{"compound": "tetragonal SrCo2Ge2 (strontium cobalt germanide)", "space_group": "I4/mmm, #139", "method": "r²SCAN", "remark": "In frozen waves, with the same functional and other k-points, the mode nearest to the one at 123 cm⁻¹ lies at 134, so that frequency is doubtful", "dν/dP of the highest-wavenumber mode [cm-1/GPa]": 3.3, "−d ln ω_max/d ln V": 0.85, "smallest Gruneisen parameter of phonon modes at 50 cm-1 and above": 0.85, "B [GPa]": 69}
{"compound": "tetragonal MgHg3Te4 (magnesium mercury telluride)", "space_group": "I-42m, #121", "system": "mobile electrons", "method": "r2SCAN + SOC", "remark": "The undoped crystal's own electrons and holes change the coefficient by 10 μV/K or more up to 10¹⁸ per cm³ at 600 K and up to 10¹⁸ at 900 K, and the second set's often at heavier doping and lower temperature too. Those values hang on the gap, and on giving electrons and holes the same relaxation time. r2SCAN usually makes a gap too narrow. HSE06 gives these bands a gap of 0.54 eV", "S at carrier concentration 1e+18 cm⁻³ and T = 300 K [μV K⁻¹]": -108, "S at carrier concentration 1e+19 cm⁻³ and T = 300 K [μV K⁻¹]": -42}
{"compound": "orthorhombic SbAsS3", "space_group": "Pnma, #62", "method": "HSE06 + SOC", "thermopower S (undoped, T = 900 K) [μV K⁻¹]": -539}
{"compound": "geikielite (TiMgO3)", "system": "oxygen 1s core state", "method": "HSE06", "binding energy relative to the valence band maximum [eV]": 526.13}
{"compound": "ThCr2Si2-type Co2LaP2", "space_group": "I4/mmm, #139", "method": "r²SCAN", "remark": "without LO-TO splitting", "highest optical phonon frequency at Γ [cm^-1]": 375, "experiment": "highest zone-centre phonon 347.6 cm⁻¹ (single crystal, Raman)"}
{"compound": "monoclinic CaZnSiO4·H2O", "space_group": "Cc, #9", "method": "r²SCAN", "frequency ω of the strongest infrared-active mode [cm^-1]": 2987, "infrared intensity I_IR of the strongest IR-active phonon [km/mol]": 1495, "sum of IR intensities [km/mol]": 8713, "highest polar longitudinal optical phonon frequency [cm^-1]": 3328}
{"compound": "Ga2Te2S", "space_group": "Imm2", "method": "r2SCAN and r2SCAN+rVV10", "electronic part of the relative permittivity (ε_el)": 7.94, "phonon contribution to the static permittivity": 3.41, "n": 2.82, "Δn": 0.197, "reflectance R (hν < E_g)": 0.227, "α_el [Å³ per formula unit]": 23.6}
{"compound": "rhombohedral MgAl2S4 (magnesium aluminum sulfide)", "space_group": "R-3m, #166", "system": "temperature: 600 K", "method": "r2SCAN+rVV10", "median mean free path Λ of thermal energy carriers [nm]": 25, "v_median of heat-carrying phonons [km/s]": 3.2, "median lifetime of the phonons responsible for heat conduction [ps]": 6.0}